| Crystal | Space group | Case | expt. | Method | Remark | Result |
|---|---|---|---|---|---|---|
| V3C2N | Immm | - | - | r2SCAN | - | density of states within about 0.2 eV of the Fermi level 0.610 states/eV per atom |
| monoclinic Ba2Sb2Se5 | P2_1/c | - | - | MACE-MPA-0 (machine-learned potential) | - | energy of formation -1.04 eV per atom |
| rhombohedral Rh4As4SeS3 | R3 | - | - | LDA | doubtful: it includes the strain energy of another functional's geometry | energy of formation -0.72 eV per atom |
| trigonal zirconium titanium oxide Zr5TiO3 | P31m | - | - | PBEsol+DMFT | - | largest lasting moment of a d shell in the paramagnet 0.063 μB; largest instantaneous moment of a d shell 1.492 μB; mass enhancement of the quasiparticles 1.050 |
| CuF2 | Cmce | - | CuF2 (P21/c): volume = 11.57 Å³/atom (diffraction) | vdW-DF2 | - | volume 12.6 Å³ per atom |
| trigonal titanium chromium selenide TiCr5Se6 | P-31m | - | - | PBEsol+SOC | doubtful | net moment 1.33 μB per atom |
| monoclinic silver indium gallium oxide Ag3In2GaO6 | C2/m | - | - | HSE06 | - | calculated band gap 1.72 eV |
| rhombohedral bismuth gallium fluoride BiGaF6 | R-3 | (11-20) biaxial strain, ε = -1% | - | r2SCAN | without LO-TO splitting | top optical phonon 583 cm⁻¹ |
| tetragonal TaIr2Cu intermetallic | I4/mmm | - | - | PET-MAD-S 1.6 (machine-learned potential) | - | elastic constant C44 129.2 GPa; Poisson's ratio (Hill average) 0.337; longitudinal speed of sound in a polycrystal 4.403 km/s; transverse speed of sound in a polycrystal 2.182 km/s; elastic Debye temperature 298.4 K |
| trigonal Co2In3 intermetallic | P-3m1 | - | - | LDA | - | energy of formation 0.04 eV per atom |
| rhombohedral BeZn4S2Se3 | R3m | - | - | r2SCAN | - | calculated band gap 2.26 eV |
| monoclinic potassium lead selenide K2Pb2Se3 | C2/m | - | - | r2SCAN | without LO-TO splitting | top optical phonon 162 cm⁻¹ |
| tetragonal NbPd2Al3 intermetallic | P4/mmm | - | - | r2SCAN+SOC | - | calculated band gap 0.00 eV |
| tetragonal InPO4 | I-4 | - | InPO4 (Cmcm): bulk modulus = 97 GPa (powder, synchrotron XRD in a diamond anvil cell) | r2SCAN | - | bulk modulus 17 GPa |
| tetragonal MnRuSn4 intermetallic | I422 | - | - | PBEsol | - | net moment 0.47 μB per atom |
| trigonal Ba2SrIn2 intermetallic | P-3m1 | - | - | r2SCAN+D4 | - | volume 42.4 Å³ per atom |